[hybrid DFT (HSE06)] rorisite (CaFCl), neutral v_F center, 48-atom supercell, elemental reference states: formation energy E_f = 6.72 eV
[PET-OMat-S+D3(BJ) (machine-learned potential)] GaAl5P3As3 (Pm, #6), neutral Ga_Al center (site 2 of 5), 24-atom supercell, elemental reference states: formation energy E_f = 0.27 eV
[DFT-PBEsol] Cs4Te3Se3 (P1, #1): effective mass of electrons = 0.59 m0
[DFT-PBEsol] Ti7CuAl6 (P2/m, #10), neutral v_Al center (site 3 of 3), 28-atom supercell, elemental reference states: formation energy E_f = 2.79 eV
[r²SCAN+rVV10] VCr5 (Cmmm, #65): DOS within ~0.2 eV of EF = 0.531 states/eV per atom
[hybrid DFT (HSE06)] delafossite ScAgO2 (R-3m), S substituting for O, 1 in 26: calculated max. energy gap near EF = 3.489 eV, calculated highest occupied to lowest unoccupied eigenvalue gap = 3.489 eV [experiment: undoped ScAgO2 (R-3m): optical gap 3.8 eV (powder, diffuse reflectance)]
[DFT (r2SCAN)] LiTaRuSi (F-43m), neutral Si-on-Ru antisite, 32-atom cell: max. atomic spin moment ms = 0.251 μ_B
[HISS] In8P3As4Sb (R3m, #160), neutral v_In center (site 8 of 8), supercell of 48 atoms (remark: doubtful: the moment doesn't fit the electron count, so bands are partly filled on this k-mesh): calculated max. energy gap near EF = 0.528 eV, calculated highest occupied to lowest unoccupied eigenvalue gap = 0.000 eV, net μ_spin per cell = 2 μ_B, max. atomic spin moment ms = 0.576 μ_B
[DFT (r2SCAN)] (001) Ba2Ag2S2Se surface (C2/m, #12), thickness t = 17.8 Å: calculated bandgap energy = 1.49 eV
[HISS] CmPd3, thin (111)-oriented layer, thickness ca. 7 Å, Cm → Pb substitution at the outermost Cm positions (remark: doubtful): DOS within ~0.2 eV of EF = 0.293 states/eV per atom
[DFT-PBEsol] (100) ZrCuGeAs surface (P4/nmm, #129), thickness t = 9.2 Å: surface energy = 1.65 J/m2
[HISS] TaGa2Al, thin (100)-oriented layer, ~11 Å slab cut parallel to the {110} planes of the tetragonal parent structure: DOS within ~0.2 eV of EF = 0.266 states/eV per atom
[hybrid DFT (HSE06)] Ba8RhAu4 (R-3m, #166), In_Au center (site 1 of 2), substitution level 1/8: DOS within ~0.4 eV of EF = 0.698 states/eV per atom
[r²SCAN+SOC] MgScRhPt (F-43m, #216), neutral Sc_Rh center, supercell of 32 atoms: DOS within ~0.4 eV of EF = 0.364 states/eV per atom
[r²SCAN+D3(BJ)-ATM] NbW3S7Se (Cm): DOS within ~0.4 eV of EF = 0.268 states/eV per atom
[hybrid DFT (HSE06)] (101) Au5Zn4Ge surface (P4/mmm, #123), thickness t = 12.5 Å: E_vac − EF = 4.40 eV